DFT results

r²SCAN run on DyP (Fm-3m), (100) surface finished: surface energy γ = 0.84 J/m²
r2SCANh run on rocksalt YN finished: cell volume per atom = 14.6 A^3/atom [experiment: volume = 14.50 Å³/atom (diffraction)]